Simulation summary

| formula | space group | method | volume [Å³ per atom] | experiment |
|---|---|---|---|---|
| TiCs2F6 | No. 225 | hybrid DFT (HSE06) | 21.6 | TiCs2F6 (P-3m1): volume = 18.59 Å³/atom (295 K, diffraction) |
| Bi3Mg4Cs | No. 123 | DFT (PBE) | 34.7 | - |
| PtLi8O6 | No. 148 | r2SCAN+rVV10 | 8.3 | - |
| Co4TlS4 | No. 87 | DFT (r2SCAN) | 18.8 | - |
| RaPb4WO8 | P2/c | DFT (r2SCAN) | 21.4 | - |
| AlFeTi | No. 63 | DFT (PBE) | 14.1 | - |
| RhI2Cl | C2/c | r2SCAN+rVV10 | 29.1 | - |
| MgLiP | No. 62 | LAK | 17.9 | - |
| Ca2MnTaO6 | P21/m | r2SCAN+U | 11.8 | - |
| LiGaSe2 | I-42d | HSEsol | 22.8 | LiGaSe2 (Pna21): volume = 22.98 Å³/atom (diffraction) |
| Ni4CaSi2 | No. 136 | DFT (r2SCAN) | 13.2 | - |
| TlCl | No. 225 | DFT (PBE) | 34.8 | TlCl (Pm-3m): volume = 29.68 Å³/atom (diffraction) |
| As | I4/mmm | DFT (PBE) | 20.9 | As (R-3m): volume = 21.33 Å³/atom (78 K, diffraction) |
| CsCdH3 | Pnma | DFT (r2SCAN) | 22.4 | - |
| PtK2I6 | No. 128 | r2SCAN+rVV10 | 37.0 | volume = 37.90 Å³/atom (diffraction) |
| Bi2AcO4Br | P4/mmm | r2SCAN+rVV10 | 18.9 | - |